At the DFT-PBEsol level, MgCdZn<sub>4</sub>S<sub>2</sub>Se<sub>4</sub> [P1, No. 1] shows an atomic volume of 23 Å3/atom.
At the DFT-PBEsol level, HfTi<sub>3</sub>N [Amm2, No. 38] shows an atomic volume of 15 Å3/atom.
At the DFT-PBEsol level, Ca<sub>4</sub>NiS<sub>6</sub> [R-3c, No. 167] shows an atomic volume of 20 Å3/atom.
According to HSE06+D3, ZrI<sub>2</sub>Cl [Amm2, No. 38] has an atomic volume of 38 Å3/atom.
According to DFT-PBEsol, CsPbBr3 [Cmcm] has an atomic volume of 37 Å3/atom. Experiment gives CsPbBr3 (Pnma) a volume of 39.83 Å³/atom (diffraction).
According to PET-OMat-S (machine-learned potential), Cd<sub>2</sub>MgS<sub>3</sub> [Cc, No. 9] has an atomic volume of 25 Å3/atom.
At the DFT-HSE06 level, CsRb3Pd2H4 [Amm2] shows an atomic volume of 25 Å3/atom.
At the HSE06+D3 level, MgSn<sub>2</sub>O<sub>3</sub> [Pmmn, No. 59] shows an atomic volume of 17 Å3/atom.
At the HSE06+D3 level, AgCoCl3 [Cmc21] (remark: not the ground state) shows an atomic volume of 25 Å3/atom.
At the DFT-PBEsol level, AlGa<sub>3</sub>P<sub>2</sub>As<sub>2</sub> [I4/mmm, No. 139] shows an atomic volume of 18 Å3/atom.
At the PET-OMat-S (machine-learned potential) level, Sc<sub>3</sub>Mn<sub>2</sub>IrGe<sub>3</sub> [Amm2, No. 38] shows an atomic volume of 17 Å3/atom.
According to DFT-PBEsol, NbV<sub>2</sub>Ir<sub>5</sub> [Amm2, No. 38] has an atomic volume of 14 Å3/atom.
At the DFT-r2SCAN level, La<sub>12</sub>AgAu<sub>2</sub>Zn<sub>6</sub>Al<sub>3</sub> [C2, No. 5] shows an atomic volume of 27 Å3/atom.
At the DFT-r2SCAN level, Ni<sub>9</sub>Ga<sub>3</sub>B<sub>2</sub>C [P-3m1, No. 164] shows an atomic volume of 11 Å3/atom.
According to DFT-r2SCAN, Fe<sub>8</sub>Sn [I4/mmm, No. 139] (remark: doubtful: it relaxed to a cell whose proportions differ from the given one's by over 8%) has an atomic volume of 13 Å3/atom.
At the PET-OMat-S (machine-learned potential) level, Li<sub>2</sub>Ba<sub>2</sub>ZrS<sub>5</sub> [C2/m, No. 12] shows an atomic volume of 24 Å3/atom.
According to rigid-ion Morse (force field), Sc<sub>2</sub>SiO<sub>5</sub> [I4<sub>1</sub>/amd, No. 141] has an atomic volume of 12 Å3/atom.
According to MS-B86bl, Mg<sub>4</sub>PdAl [I422, No. 97] has an atomic volume of 20 Å3/atom.
According to DFT-r2SCAN, Zn<sub>6</sub>S<sub>2</sub>SeTe<sub>3</sub> [Cm, No. 8] has an atomic volume of 24 Å3/atom.
According to DFT-PBEsol, ScZr4Co5 [P4/mmm] has an atomic volume of 15 Å3/atom.
At the DFT-r2SCAN level, Hf<sub>4</sub>Bi<sub>7</sub>Sb [I-42m, No. 121] shows an atomic volume of 27 Å3/atom.
According to CHGNet 0.3.0 (machine-learned potential), RuCo<sub>4</sub>Ni [Amm2, No. 38] has an atomic volume of 11 Å3/atom.
According to rVV10, AgSb2F12 [P-1] has an atomic volume of 14 Å3/atom. Experimentally, it has a volume of 14.65 Å³/atom (diffraction).
According to DFT-PBEsol, Pt2CuIn [P4/mmm] has an atomic volume of 15 Å3/atom.
According to DFT-PBEsol, Y<sub>2</sub>NiZn [P4/mmm, No. 123] has an atomic volume of 20 Å3/atom.
According to PET-MAD-S 1.6+D3(BJ) (machine-learned potential), ZnInPS [Cm, No. 8] has an atomic volume of 23 Å3/atom.
At the DFT-r2SCAN level, Pd5Au7 [C2/m] shows an atomic volume of 16 Å3/atom.
At the DFT-r2SCAN level, ZrTiO4 [P2/c] shows an atomic volume of 11 Å3/atom.
At the DFT-r2SCAN level, TiMnCoSn [F-43m, No. 216] shows an atomic volume of 14 Å3/atom.
According to MACE-MPA-0 (machine-learned potential), Co2MoSi3 [R3m] has an atomic volume of 14 Å3/atom.
At the DFT-r2SCAN level, Y<sub>4</sub>ScAg<sub>5</sub> [P4/mmm, No. 123] shows an atomic volume of 23 Å3/atom.
According to DFT-r2SCAN, Nb<sub>5</sub>MoN<sub>6</sub> [P-31m, No. 162] has an atomic volume of 11 Å3/atom.